AgAsSe2 (R-3m): calculated and measured properties

### Volume
| source | value | notes |
|---|---|---|
| OFR2 | 20.79 Å³/atom | calculated |
| PBEsol | 20.56 Å³/atom | calculated |
| revPBE | 22.43 Å³/atom | calculated |
| MS2 | 20.81 Å³/atom | calculated |
| rVV10 | 22.59 Å³/atom | calculated |
| r2SCAN-L | 21.78 Å³/atom | calculated |
| HSE06 | 21.48 Å³/atom | calculated |
| PBE | 21.83 Å³/atom | calculated |
| B3LYP | 23.05 Å³/atom | calculated |
| PBE0 | 21.49 Å³/atom | calculated |
| BEEF-vdW | 22.67 Å³/atom | calculated |
| r2SCANh | 21.38 Å³/atom | calculated |
| r2SCAN | 21.43 Å³/atom | calculated |
| LDA | 20.14 Å³/atom | calculated |
| experiment | 22.54 Å³/atom | diffraction |

### Lattice constant c
| source | value | notes |
|---|---|---|
| LDA | 18.76 Å | calculated |
| PBE0 | 19.77 Å | calculated |
| HSE06 | 19.74 Å | calculated |
| PBE+D3 | 19.25 Å | calculated |
| HSE06+D3 | 19.25 Å | calculated |
| rVV10 | 19.82 Å | calculated |
| r2SCAN-L | 19.76 Å | calculated |
| PBEsol | 19.05 Å | calculated |
| vdW-DF3-opt2 | 19.36 Å | calculated |
| vdW-DF-cx | 19.2 Å | calculated |
| r2SCAN+D3 | 19.44 Å | calculated |
| r2SCAN | 19.6 Å | calculated |
| PBE | 19.67 Å | calculated |
| LAK | 20.36 Å | calculated |
| experiment | 20.376 Å | diffraction |

### Lattice constant a
| source | value | notes |
|---|---|---|
| HSEsol | 3.848 Å | calculated |
| PBE | 3.921 Å | calculated |
| AM05 | 3.866 Å | calculated |
| BEEF-vdW | 3.955 Å | calculated |
| vdW-DF-cx | 3.882 Å | calculated |
| r2SCAN | 3.892 Å | calculated |
| optB86b-vdW | 3.903 Å | calculated |
| BLYP | 4.02 Å | calculated |
| SCAN | 3.885 Å | calculated |
| LAK | 3.965 Å | calculated |
| LDA | 3.84 Å | calculated |
| PBEsol | 3.868 Å | calculated |
| PBE0 | 3.881 Å | calculated |
| RPBE | 3.953 Å | calculated |
| experiment | 3.915 Å | diffraction |